First-principles data

Compound & Symmetry & Case & Theory & Remark & Result & experiment \\
\hline
orthorhombic LiNb$_{2}$O$_{5}$ & Cmmm, no. 65 & ε_[010] = +1.5%, uniaxial & DFT (PBE) & - & electronic DOS in a window of about ±0.2 eV centered on the Fermi energy 0.223 states/eV per atom & - \\
2H-ScCuO$_{2}$ & - & +2.4% isotropic strain within the (10$\bar{1}$0) plane & DFT (PBEsol) & - & V/N 12.9 A^3/atom & unstrained ScCuO2 (P63/mmc): volume = 12.74 Å³/atom (290 K, diffraction) \\
rhombohedral ordered Cd$_{0.5}$Zn$_{0.5}$Se & R3m, no. 160 & +1.5% isotropic strain within the (0001) plane & PW91 & - & ΔE vs. the undeformed cell 3.271 meV per atom; average in-plane normal stress (+ tensile, − compressive) 1.289 GPa & - \\
monoclinic ordered Sn$_{0.2}$Ge$_{0.8}$Te & Cm, no. 8 & - & GLLB-SC & doubtful & average electron effective mass 0.23 m_e & - \\
tetragonal Pb$_{2}$HfTiO$_{6}$ & I4/m, no. 87 & -1.6% isotropic strain within the (001) plane & GLLB-SC & - & computed direct gap E$_{g}$,dir 3.813 eV & - \\
orthorhombic Fe$_{2}$PtNi & Cmmm, no. 65 & - & SevenNet-0 (machine-learned potential) & without LO-TO splitting & top zone-centre optical mode 223 cm^-1 & - \\
monoclinic La$_{2}$YLuO$_{6}$ & Pm, no. 6 & +1.6% (100) biaxial strain, out-of-plane dimension fixed & DFT (PBE) & - & average distance from each atom to its closest neighbor 2.291 angstrom; minimum distance from Lu to its nearest neighbors 2.215 angstrom; d$_{max}$ from Lu to its first coordination shell 2.757 angstrom & - \\
tetragonal ordered Si$_{0.5}$Ge$_{0.5}$ & I$\bar{4}$m2, no. 119 & - & GFN1-xTB (tight binding) & - & electronic DOS in a window of about ±0.2 eV centered on the Fermi energy 0.445 states/eV per atom; mean Fermi speed 10.12 10⁵ m/s & - \\
rhombohedral ordered Hf$_{0.5}$Zr$_{0.5}$S$_{2}$ & R$\bar{3}$m, no. 166 & - & MACE-MPA-0 (machine-learned potential) & - & V/N 18.3 A^3/atom & - \\
orthorhombic MnFe$_{3}$ & Cmmm, no. 65 & - & PET-OMat-S (machine-learned potential) & - & V/N 11.3 A^3/atom & - \\
GeS & - & sheet, on the lattice of GeSe & DFT (PBE) & - & average distance from each atom to its closest neighbor 2.391 angstrom; height difference Δz between the highest and lowest atoms 2.461 angstrom; mean bond length between the S site and its 3 nearest neighbours 2.506 angstrom & - \\
O3-NaCoO$_{2}$ & - & - & DFT (PBE) & doubtful & mean clamped-ion dielectric constant 7.809 & - \\